When OsBaK$_{2}$O$_{6}$ [Fm$\bar{3}$m] is calculated with r2SCAN, the average volume per atom is 17.3 Å³ per atom.
When MnMg$_{3}$H$_{7}$ [P6$_{3}$/mmc] is calculated with r2SCAN, the average volume per atom is 8.7 Å³ per atom.
When hydronium alunite (Al$_{3}$H$_{9}$S$_{2}$O$_{15}$) [R3m] is calculated with r²SCAN+rVV10, the average volume per atom is 8.2 Å³ per atom.
When Ca$_{2}$H$_{3}$Br [R$\bar{3}$m] is calculated with r²SCAN+rVV10, the average volume per atom is 15.5 Å³ per atom.
When Cr$_{10}$Sr$_{3}$O$_{16}$ [Pmm2] is calculated with r²SCAN+U, the average volume per atom is 12.3 Å³ per atom.
We ran r2SCAN on Fe$_{3}$Mn$_{6}$Se$_{10}$ [C222] and found that its average volume per atom is 24.6 Å³ per atom.
When NiBN [R3m] is calculated with r2SCAN, the average volume per atom is 7.6 Å³ per atom.
We ran r²SCAN+U on FeBaO$_{3}$ [Pnnm] and found that its average volume per atom is 13.5 Å³ per atom. Experiment gives FeBaO3 (R3m) a volume of 13.08 Å³/atom (293 K, diffraction).
When VW6BC2 [Cmc21] is calculated with r2SCAN, the average volume per atom is 12.2 Å³ per atom.
When CrTiGeC [P6$_{3}$mc] is calculated with r2SCAN, the average volume per atom is 12.6 Å³ per atom.
When Pd$_{3}$Ag$_{3}$O$_{8}$ [R$\bar{3}$m] is calculated with r2SCAN, the average volume per atom is 12.3 Å³ per atom.
When CoRhGe [Pnma] (no spin) is calculated with r2SCAN, the average volume per atom is 12.6 Å³ per atom.
When Be$_{6}$Cr$_{2}$Sc [R$\bar{3}$m] is calculated with r2SCAN, the average volume per atom is 10.8 Å³ per atom.
We ran PBE on ZnSr$_{2}$P$_{2}$ [Cmc2$_{1}$] and found that its average volume per atom is 25.6 Å³ per atom.
We ran HSE06 on LuBiF6 [P312] and found that its average volume per atom is 25.5 Å³ per atom.
We ran r2SCAN on Ba$_{3}$Tl$_{2}$O$_{5}$Br$_{2}$ [I4/mmm] and found that its average volume per atom is 21.1 Å³ per atom.
When Mn$_{2}$CaNaO$_{5}$ [Pmc2$_{1}$] is calculated with r2SCAN, the average volume per atom is 11.2 Å³ per atom.
We ran r2SCAN on Na$_{3}$As [P6$_{3}$cm] and found that its average volume per atom is 24.7 Å³ per atom. Experiment gives Na3As (P63/mmc) a volume of 25.17 Å³/atom (diffraction).
We ran r2SCAN on Rh$_{4}$EuSbAs$_{2}$ [P4/mmm] and found that its average volume per atom is 18.3 Å³ per atom.
We ran r²SCAN+rVV10 on RbGa25Ge23Te24 [R3] and found that its average volume per atom is 30.6 Å³ per atom.
We ran r²SCAN+U on NiCsO$_{2}$ [C2/c] and found that its average volume per atom is 22.1 Å³ per atom.
When CdBa$_{2}$O$_{3}$ [Cmcm] is calculated with r²SCAN+rVV10, the average volume per atom is 18.4 Å³ per atom.
We ran r2SCAN on Sc$_{5}$As$_{3}$P [Cmcm] and found that its average volume per atom is 20.9 Å³ per atom.
When FeCoSe$_{4}$ [P2/m] is calculated with r2SCAN, the average volume per atom is 16.9 Å³ per atom.